Ca2IrO3 in Immm by hybrid DFT (HSE06) → atomic volume 12.9 A^3/atom
HSY in P6̄m2, (112̄0) in-plane biaxial strain of -0.8% by DFT (PBEsol) → atomic volume 14.4 A^3/atom
cinnabar-type CdTe in P3₁21, +0.5% [11̄00] uniaxial strain by hybrid DFT (HSE06) → atomic volume 31.5 A^3/atom [experiment: unstrained CdTe (F-43m): volume = 34.01 Å³/atom (diffraction)]
AuClINa in R3m by optPBE-vdW → atomic volume 34.4 A^3/atom
In3AlP2N2 in Cmm2 by DFT (PBEsol) → atomic volume 18.5 A^3/atom
Mg₃O₄Zn in Pmmm, P = 4 GPa by r²SCAN+rVV10 → atomic volume 9.1 A^3/atom
BaO₆Ru₂ in P3̄1m by hybrid DFT (HSE06) → atomic volume 14.6 A^3/atom
Ge₃Si in R3m, (0001) in-plane biaxial strain of -1.5% by Tersoff (force field) → atomic volume 21.4 A^3/atom
4H-Ag in P6₃/mmc by DFT (PBEsol) → atomic volume 16.7 A^3/atom [experiment: volume = 18.04 Å³/atom (diffraction)]
C₂CuN₃ in Cmcm by HSE06+D3 → atomic volume 14.5 A^3/atom
ZnSc2SeTe3 in P1 by vdW-DF2 → atomic volume 36.3 A^3/atom
AuNiTe₂ in R3̄m by DFT (r2SCAN) → atomic volume 21.2 A^3/atom